{"formula": "FeS4V2", "sg": "C2/m", "xc": "DFT-r2SCAN", "remark": "doubtful", "volume [Å³/atom]": 15.6}
{"formula": "SSe2TeZn4", "sg": "C222", "xc": "DFT-r2SCAN", "volume [Å³/atom]": 23.2}
{"formula": "TaV2Rh3Ni6", "sg": "C2/m", "case": "+3% biaxial strain in the (100) plane", "xc": "DFT-r2SCAN", "volume [Å³/atom]": 12.6}
{"formula": "RuFe2ZnC", "sg": "P4/mmm", "case": "at 15 GPa", "xc": "MACE-MPA-0 (machine-learned potential)", "volume [Å³/atom]": 10.9}
{"formula": "F6Ge4Te", "sg": "R3", "xc": "r2SCAN+rVV10", "volume [Å³/atom]": 18.9}
{"formula": "AlCu3Ti2", "sg": "Cmmm", "xc": "BEEF-vdW", "volume [Å³/atom]": 14.3}
{"formula": "PbTe3", "sg": "P4/nmm", "xc": "SG4", "volume [Å³/atom]": 31.7}
{"formula": "Hf2S2Se4V", "sg": "P-3m1", "case": "uniaxially strained by -1.6% along [0001]", "xc": "r2SCAN+D3(BJ)", "volume [Å³/atom]": 22.4}
{"formula": "C2H12F6N6Ti", "sg": "C2/m", "xc": "HSE06+D3(BJ)", "volume [Å³/atom]": 9.8}
{"formula": "manganese tetraboride", "sg": "Pnnm", "case": "uniaxially strained by +1.5% along [001]", "xc": "DFT-PBEsol", "volume [Å³/atom]": 7.2, "lab value": "unstrained MnB4 (C2/m): volume 7.33 Å³/atom (diffraction)"}
{"formula": "S", "sg": "Pm-3m", "case": "at 1.5 GPa", "xc": "DFT-PBEsol", "volume [Å³/atom]": 16.2, "lab value": "S (Fddd) at ambient pressure: volume 25.76 Å³/atom (298 K, diffraction)"}
{"formula": "metallic silver", "sg": "R-3m", "xc": "DFT-r2SCAN", "volume [Å³/atom]": 17.3, "lab value": "Ag (Fm-3m): volume 16.87 Å³/atom (diffraction)"}